How well do first-principles methods describe stibivanite (VSb2O5) (C2/c)?

Volume. Calculations give 14.38 Å³/atom with r2SCAN+U+rVV10, 15.14 Å³/atom with r2SCAN+U and 15.12 Å³/atom with r²SCAN. Experiment gives 14.76 Å³/atom (diffraction).

Density. Calculations give 5.13 g/cm³ with r2SCAN+U, 5.4 g/cm³ with r2SCAN+U+rVV10 and 5.14 g/cm³ with r²SCAN. Experiment gives 5.12 g/cm³ (stibivanite) and 5.26 g/cm³ (stibivanite-2M, calculated from X-ray cell).